Pd$_{5}$Au$_{4}$Ag$_{2}$ in P$\bar{1}$, (100) surface, film 14.3 angstroms in thickness / HSEsol / D(E) averaged from about 0.2 eV below to about 0.2 eV above E$_{F}$: 0.238 states/eV per atom
HfTaSi, (001) thin film, ca. 7 Å thick, in the ordered crystal's own setting, outermost Hf sites occupied by Ti / WC / D(E) averaged from about 0.2 eV below to about 0.2 eV above E$_{F}$: 0.722 states/eV per atom
IrNiSi in F$\bar{4}$3m, (110) surface, film 7.7 angstroms in thickness / r²SCAN / D(E) averaged from about 0.2 eV below to about 0.2 eV above E$_{F}$: 0.591 states/eV per atom
Mg$_{2}$NiCu in Fm$\bar{3}$m / LDA (VWN) / D(E) averaged from about 0.2 eV below to about 0.2 eV above E$_{F}$: 0.418 states/eV per atom / mean Fermi velocity ⟨v$_{F}$⟩: 7.945 10⁵ m/s
Ti$_{2}$CoGa$_{3}$ in P6$_{3}$/mmc, (10$\bar{1}$0) surface, film 4.3 angstroms in thickness / r2SCAN+rVV10 / D(E) averaged from about 0.2 eV below to about 0.2 eV above E$_{F}$: 0.795 states/eV per atom / spin polarisation of the electronic states near the Fermi level: -5.66 % / maximum local spin moment: 1.121 Bohr magnetons
Ta$_{9}$Nb$_{2}$ in C2/m, (110) surface, film 8.9 angstroms in thickness / PBEsol / D(E) averaged from about 0.2 eV below to about 0.2 eV above E$_{F}$: 1.187 states/eV per atom
Ba$_{2}$Pd$_{6}$GaAs in R$\bar{3}$m, (11$\bar{2}$0) surface, film 9.9 angstroms in thickness / r2SCAN+SOC / D(E) averaged from about 0.2 eV below to about 0.2 eV above E$_{F}$: 0.529 states/eV per atom
LaRh2Si2N in I4/mmm / WC / D(E) averaged from about 0.2 eV below to about 0.2 eV above E$_{F}$: 0.377 states/eV per atom
HfTiC2 in Pmmn / MVS / D(E) averaged from about 0.2 eV below to about 0.2 eV above E$_{F}$: 0.120 states/eV per atom
Sr$_{3}$Au$_{2}$Ga$_{4}$ in C2/m / PBEsol / D(E) averaged from about 0.2 eV below to about 0.2 eV above E$_{F}$: 0.485 states/eV per atom
YMnAu$_{4}$ in P4/mmm / HSE06 / D(E) averaged from about 0.2 eV below to about 0.2 eV above E$_{F}$: 0.273 states/eV per atom / spin polarisation of the electronic states near the Fermi level: -12.42 % / maximum local spin moment: 4.479 Bohr magnetons
IrCu in C2/m / r2SCAN+SOC / D(E) averaged from about 0.2 eV below to about 0.2 eV above E$_{F}$: 0.980 states/eV per atom
Nb$_{2}$MoGe$_{6}$ in C222, (001) surface, film 13.4 angstroms in thickness / r²SCAN / D(E) averaged from about 0.2 eV below to about 0.2 eV above E$_{F}$: 0.555 states/eV per atom
LaY$_{5}$Bi$_{6}$ in C2/m, (010) surface, film 20.0 angstroms in thickness / optB88-vdW / D(E) averaged from about 0.2 eV below to about 0.2 eV above E$_{F}$: 0.244 states/eV per atom
SrPdP in P6$_{3}$/mmc, (11$\bar{2}$0) surface, film 6.1 angstroms in thickness / BLYP / D(E) averaged from about 0.2 eV below to about 0.2 eV above E$_{F}$: 0.985 states/eV per atom
Ba$_{4}$AgIn in P4/mmm, (101) surface, film 7.9 angstroms in thickness / HISS / D(E) averaged from about 0.2 eV below to about 0.2 eV above E$_{F}$: 0.771 states/eV per atom
ZrAuGa in P6$_{3}$mc, (11$\bar{2}$0) surface, film 6.5 angstroms in thickness / HSE06 / D(E) averaged from about 0.2 eV below to about 0.2 eV above E$_{F}$: 0.739 states/eV per atom
UIr2Si2 in P4/nmm / TASK (remark: not the ground state) / D(E) averaged from about 0.2 eV below to about 0.2 eV above E$_{F}$: 1.031 states/eV per atom / spin polarisation of the electronic states near the Fermi level: 65.15 % / maximum local spin moment: 2.249 Bohr magnetons [measured: ordered moment = 0.1 μB (for U, neutron diffraction)]
HfPt2Si2 in I4/mmm, (100) surface, 7.9 Å film / TASK / D(E) averaged from about 0.2 eV below to about 0.2 eV above E$_{F}$: 0.383 states/eV per atom
RhCo$_{2}$Ni in P4mm, (110) surface, film 3.6 angstroms in thickness / PBEsol / D(E) averaged from about 0.2 eV below to about 0.2 eV above E$_{F}$: 1.556 states/eV per atom / spin polarisation of the electronic states near the Fermi level: -47.54 % / maximum local spin moment: 1.900 Bohr magnetons
AgCu4Zn5 in P4/mmm, (101) surface, 11.2 Å film / HSE06 / D(E) averaged from about 0.2 eV below to about 0.2 eV above E$_{F}$: 0.225 states/eV per atom
Ir$_{4}$Ni in R$\bar{3}$m, (10$\bar{1}$1) surface, film 9.3 angstroms in thickness / HSE06 / D(E) averaged from about 0.2 eV below to about 0.2 eV above E$_{F}$: 0.868 states/eV per atom
SrZn$_{2}$Al$_{2}$ in I4/mmm, (100) surface, film 6.3 angstroms in thickness / r²SCAN (remark: doubtful) / D(E) averaged from about 0.2 eV below to about 0.2 eV above E$_{F}$: 0.596 states/eV per atom
Sn$_{3}$BiTe$_{4}$ in R$\bar{3}$m, (10$\bar{1}$0) surface, film 5.3 angstroms in thickness / PBEsol / D(E) averaged from about 0.2 eV below to about 0.2 eV above E$_{F}$: 0.310 states/eV per atom
Ti$_{4}$Ru$_{5}$Ga in P4/mmm, (110) surface, film 4.3 angstroms in thickness / r²SCAN / D(E) averaged from about 0.2 eV below to about 0.2 eV above E$_{F}$: 1.060 states/eV per atom
Ti2V2C3 in C2/m, (010) surface, 6.0 Å film / PBEsol / D(E) averaged from about 0.2 eV below to about 0.2 eV above E$_{F}$: 0.675 states/eV per atom / spin polarisation of the electronic states near the Fermi level: 16.83 % / maximum local spin moment: 0.600 Bohr magnetons
ScAu$_{2}$Zn in Fm$\bar{3}$m, (110) surface, film 4.6 angstroms in thickness / HISS / D(E) averaged from about 0.2 eV below to about 0.2 eV above E$_{F}$: 0.436 states/eV per atom
Nb$_{4}$GeC$_{2}$Sb in P$\bar{6}$m2, (11$\bar{2}$0) surface, film 8.2 angstroms in thickness / r²SCAN / D(E) averaged from about 0.2 eV below to about 0.2 eV above E$_{F}$: 0.662 states/eV per atom
D019 WIr$_{3}$ in P6$_{3}$/mmc, (10$\bar{1}$0) surface, film 4.8 angstroms in thickness / r2SCAN+D3(BJ)-ATM (remark: doubtful) / D(E) averaged from about 0.2 eV below to about 0.2 eV above E$_{F}$: 0.995 states/eV per atom
ScAuZnIn in F$\bar{4}$3m, (110) surface, film 4.7 angstroms in thickness / optB88-vdW (remark: doubtful) / D(E) averaged from about 0.2 eV below to about 0.2 eV above E$_{F}$: 0.748 states/eV per atom
ZrTi3N2 in Amm2 / r²SCAN / D(E) averaged from about 0.2 eV below to about 0.2 eV above E$_{F}$: 0.456 states/eV per atom
Rh2Zn4GeSi in P-6m2, (11-20) surface, 10.2 Å film / v2-sregTM (remark: doubtful: the cells may differ in a second way, such as a distortion that only some of them made, so their differences needn't come from the stated change) / D(E) averaged from about 0.2 eV below to about 0.2 eV above E$_{F}$: 0.334 states/eV per atom